Formula; Space group; System; Theory; Remark; Result; experiment
TaNbC2; P3m1; -; AM05; -; density of electronic states g(E) within roughly 0.4 eV on either side of the Fermi level 0.326 states/eV per atom; -
Ga2SeS; P-6m2; -; PBE+D3(BJ); -; "elastic stiffness constant C33 37.93 GPa; elastic stiffness constant C44 9.18 GPa; Poisson's ratio ν_H in the Hill approximation 0.246"; -
α-PbO; P4/nmm; -; DFT (LDA); -; conduction-band effective mass 0.25 m_e; -
Ga6Te3Se2S; -; two-dimensional crystal, +3% in-plane biaxial strain; r2SCAN+D3(BJ); -; calculated lowest direct band-gap energy E_dir 1.516 eV; -
RbCaI3; Pnma; -; PBE0@PBE; -; calculated lowest direct band-gap energy E_dir 5.409 eV; -
LuScAlN3; I4mm; -; PET-OMat-S (machine-learned potential); -; E_f -1.6 eV atom⁻¹; -
MoSSe; P-6m2; -0.75% biaxial strain parallel to (0001); GFN1-xTB (tight binding); doubtful: it relaxed to a cell whose proportions differ from the given one's by over 8%; "strain-induced change in total energy 1.140 meV/atom; mean biaxial stress (tension positive) -1.302 GPa"; -
SnSSe; Cm; 42% unlike-species pairs, Cm ordering; PBE0; doubtful: it includes the strain energy of another functional's geometry; total energy with respect to the Cm configuration with 50% unlike-atom pairs 0.249 meV/atom; -
AlB2-type YB2; -; -; DFT-PBEsol; -; "product of resistivity and electron mean free path, averaged over directions 11.20 10⁻¹⁶ Ω m²; (ρλ)_ab 10.15 10⁻¹⁶ Ω m²; c-axis resistivity scaling figure of merit (ρ_0λ) 14.13 10⁻¹⁶ Ω m²; Poisson's ratio ν_H in the Hill approximation 0.145; polycrystalline longitudinal sound velocity 8.656 km s⁻¹; polycrystalline transverse sound velocity 5.579 km s⁻¹"; -
GaAlBAs3; Cm; -; DFT (LDA); -; density of electronic states g(E) within roughly 0.4 eV on either side of the Fermi level 0.035 states/eV per atom; -
anatase TiO2; I41/amd; uniaxial strain ε = +0.5% along [110]; CHGNet 0.3.0 (machine-learned potential); -; atomic volume 12 Å³ per atom; unstrained TiO2 (I41/amd): volume = 11.36 Å³/atom (diffraction)
Mg4SnSiO8; F-43m; -; MACE-MPA-0 (machine-learned potential); -; bulk modulus 158 GPa; -